rock-salt KCl (Fm-3m) / LDA / incompressibility: 25 GPa [experiment: bulk modulus = 17.4 GPa (ultrasonic)]
rutile-type IrO2, (100) in-plane biaxial strain of -1.5% / optB88-vdW / volume per atom: 10.8 Å^3/atom [experiment: unstrained IrO2 (P42/mnm): volume = 10.68 Å³/atom (diffraction)]